Calculated properties

Crystal & Space group & Case & Method & Volume [Å³/atom] & expt. \\
\hline
C18H12Br4 & P-1 & at 2 GPa & BEEF-vdW & 12 & - \\
Ga4Al2P3As3 & Pm & +1.2% uniaxial strain along [100] & PET-OMat-S (machine-learned potential) & 22 & - \\
hexagonal InBi & P$\bar{6}$m2 & uniaxial [0001] strain of -2% & DFT-PBEsol & 28 & unstrained InBi (P4/nmm): volume = 29.88 Å³/atom (diffraction) \\
orthorhombic C$_2$HCl$_5$ & Pnma & under 0.5 GPa pressure & MACE-MPA-0+D3(BJ) (machine-learned potential) & 20 & - \\
cubic TiGa$_7$ & Fm$\bar{3}$m & - & DFT-PBEsol & 17 & - \\
triclinic C$_{14}$H$_{12}$N$_2$O$_4$ & P$\bar{1}$ & - & r2SCAN+D3(BJ) & 9 & volume = 9.58 Å³/atom (150 K, diffraction) \\
MnCo4Ga3 & P4/mmm & - & DFT-PBEsol & 11 & - \\
monoclinic Pb$_2$Hf$_2$ZrO$_8$ & C2/m & - & MACE-MPA-0 (machine-learned potential) & 16 & - \\
cubic Pb$_3$CdS$_4$ & P$\bar{4}$3m & - & DFT-r2SCAN & 33 & - \\
monoclinic Ta$_2$GaCl$_6$ & C2/m & under biaxial strain of -1% in the (001) plane & rev-vdW-DF2 & 23 & - \\
monoclinic Ga$_2$AlB$_2$As$_5$ & Cm & under biaxial strain of +0.5% in the (010) plane & DFT-PBEsol & 19 & - \\
tetragonal Cu$_2$GeP$_2$ & I$\bar{4}$2d & - & PET-OMAD-S (machine-learned potential) & 16 & - \\
VMo4Sn & Cmmm & at 6 GPa & DFT-r2SCAN & 16 & - \\
trigonal Pb$_3$TaSn$_2$O$_9$ & P$\bar{3}$m1 & - & MACE-MPA-0 (machine-learned potential) & 14 & - \\
Mg3P2 & C2/m & - & DFT-HSE06 & 20 & Mg3P2 (Pn-3m): volume = 20.75 Å³/atom (diffraction) \\
hexagonal Cr$_4$AuGeC$_2$ & P$\bar{6}$m2 & - & DFT-PBEsol & 11 & - \\